DFT results

Compound, Space group, Case, Theory, Result, experiment
Ag₂Nb₄O₁₁, Cmm2, -, GW (G0W0@r²SCAN), theoretical bandgap energy 3.17 eV, Ag2Nb4O11 (R3c): band gap 3.1 eV
CsBTeS, Immm, -, r²SCAN+rVV10, cell volume per atom 35.0 Å³/atom, -
Ra5Ge3, I4/mcm, -, DFT (r2SCAN), ρ 6.71 g/cm³; formation energy ΔE_cp relative to the most competing phases 22 meV atom⁻¹; cohesive energy 2.84 eV/atom; electronic density of states at the Fermi level N(E_F) 0.33 per eV per atom, -
Na2CdGeS4, I-4, -, hybrid DFT (HSE06), theoretical direct band gap 3.41 eV, -
barium magnesium carbonate, R3̄, -, hybrid DFT (HSE06), theoretical direct band gap 6.27 eV, -
Hg₂NbCl₇, Cc, "temperature: 300, bands: hse06, carriers: holes, doping: 19", phonons at Γ and the response to a field (r²SCAN+rVV10), total (electronic + ionic) dielectric constant passed to AMSET 12.2; effective polar optical phonon energy 15 meV, -
hafnium oxide, Pnma, -, DFT (r2SCAN), cell volume per atom 14.1 Å³/atom, HfO2 (P21/c): volume 11.53 Å³/atom (diffraction)
Sr₄SnS₅, I4/m, -, r²SCAN+rVV10, highest hole effective mass in any crystal direction 12.31 m_e; energy separation to the next band at the valence band maximum 1.79 eV; smallest vertical gap to the next band up among states near the conduction band edge 0.62 eV; minimum VB1–VB2 splitting over states near the VBM 1.53 eV, -
thortveitite-type calcium pyroarsenate, C2/m, -, DFT (r2SCAN), electron density-of-states effective mass 0.53 m_e; electron effective mass in the lightest direction 0.42 m_e; largest principal value of the conduction-band effective mass tensor 0.62 m_e; energy separation to the next conduction band at the CBM 2.75 eV; density of states effective mass of holes m_dh 5.31 m_e; smallest principal effective mass of holes 2.81 m_e, -
RhReAs2Te2, P21212, -, hybrid DFT (HSE06), theoretical direct band gap 0.43 eV; theoretical E_g (with SOC) 0.36 eV, -
K₃VO₃S, P2₁/m, -, r²SCAN+rVV10, cell volume per atom 20.0 Å³/atom, -
Sr3CrN3, P63/m, -, DFT (r2SCAN), ρ 4.33 g/cm³; formation energy ΔE_cp relative to the most competing phases -44 meV atom⁻¹; cohesive energy 4.30 eV/atom; electronic density of states at the Fermi level N(E_F) 0.12 per eV per atom, -